DFT results

WC gives moissanite-6H (SiC) (uniaxial ε_[11-20] = +1%, ε_⊥ = 0) a computed band gap of 1.85 eV. As measured, unstrained SiC (6H, P63mc) has a band gap of 2.86 eV (300 K).
r2SCAN meta-GGA gives Ge2SbScTe5 (P3m1) (on the lattice of Ge2SbGaTe5) a computed band gap of 0.23 eV.
GGA-PBE predicts that Ga2S2Te (I4_1md, no. 109) has a computed band gap of 2.01 eV.
PBE+D3 predicts that MgZn3O4 (I-42m, no. 121) has a computed band gap of 1.36 eV. Experiment gives Mg0.25Zn0.75O (alloy, wurtzite, P63mc) a band gap of 3.8 eV (film, 300 K, optical absorption).
AM05 predicts that zinc-blende CrSb (F-43m) has a computed band gap of 0.00 eV. As measured, CrSb (P63/mmc) has a band gap of 0 eV (metallic, no gap).
PBE0@PBE predicts that ZrSSe (P3m1) has a computed band gap of 1.94 eV. In experiments on ZrSSe (P-3m1), the band gap is 1.46 eV (single crystal, n-type, approximate).
GGA-PBEsol predicts that Na2Li2TeSe (R3m) has a computed band gap of 2.07 eV.
r2SCAN meta-GGA predicts that Pb5Se3Te2 (C2/m, no. 12) has a computed band gap of 0.78 eV.
rSCAN gives Cr2ZrTiN4 (Pmm2, no. 25) (+1.5% [010] uniaxial strain) (remark: doubtful) a computed band gap of 0.00 eV.
r2SCAN meta-GGA gives AuCuSn2 (Pmma) a computed band gap of 0.00 eV.
GGA-PBEsol gives Y2CdSe4 (P3m1, no. 156) (pressure: 1 GPa) a computed band gap of 0.35 eV.
HSE06+D3(BJ) predicts that HgZnSe2 (P3m1, no. 156) has a computed band gap of 0.82 eV.
HSE06 hybrid DFT gives BaSc2HfO6 (P4/mmm) a computed band gap of 2.85 eV.
HSE06 hybrid DFT gives La2ScAlO6 (P4/mmm, no. 123) a computed band gap of 4.35 eV.
HSE06@PBE predicts that K4PbI6 (Pbam) (+3% uniaxial strain along [001], other dimensions held) has a computed band gap of 3.72 eV.
HSE06+D3(BJ) predicts that Sn3GeSe8 (C2/m) (remark: doubtful: the k-points may have missed a band edge, or a crossing of bands) has a computed band gap of 0.85 eV.